Computed values

Li2GeO3 in Cmc2_1, #36, +0.5% biaxial strain in the (010) plane by r²SCAN => lowest optical phonon frequency at Γ (imaginary shown as negative) 155.1 cm⁻¹
cinnabar (HgS) in P3221 by HSE06@PBE => computed minimum direct band gap 1.982 eV; vs experiment: band gap 2.07 eV (red)
ordered W0.5Mo0.5S2 in Cm, #8 by PBE+D3(BJ) (remark: doubtful) => electron band mass 0.58 mₑ
hcp Au in P63/mmc by PET-OMat-S (machine-learned potential) => Debye temperature from elastic constants 109.0 K; vs experiment: Au (Fm-3m): Debye temperature 165 K (compiled low-temperature limit)
ordered Hf0.4Zr0.6O2 in I4/mmm, #139 by r²SCAN (remark: doubtful: it includes the strain energy of another functional's geometry) => enthalpy of formation -3.79 eV per atom
MoGe2 in Pnma, +3.6% uniaxial strain along [100] by GGA-PBEsol => maximum first-shell bond length around molybdenum 2.859 Å, average transverse strain -0.831 %
RbLuF4 in R-3m, #166 by GGA-PBE => enthalpy of formation -3.58 eV per atom
Ag in Im-3m, #229 by SCAN => density of states within about 0.2 eV of the Fermi energy 0.271 states/eV per atom, average Fermi velocity 14.34 10⁵ m/s, elastic constant C11 127.5 GPa, elastic constant C12 142.1 GPa, elastic constant C44 76.79 GPa
ordered CsGeCl1.5Br1.5 in P4mm, #99 by HSE06@PBE => computed minimum direct band gap 1.025 eV
NaMgAs in P4/nmm, #129, -0.75% biaxial strain in the (001) plane by PBE0 => computed VBM–CBM gap 2.47 eV
L12 Pt3Fe by LDA (remark: not the ground state; doubtful) => K0 273 GPa
InNa3Se2 in Pmmm, #47, at 1 GPa by r²SCAN (remark: doubtful: the k-mesh, or the interpolation on it, may be too coarse) => mean atomic volume 29.8 Å3/atom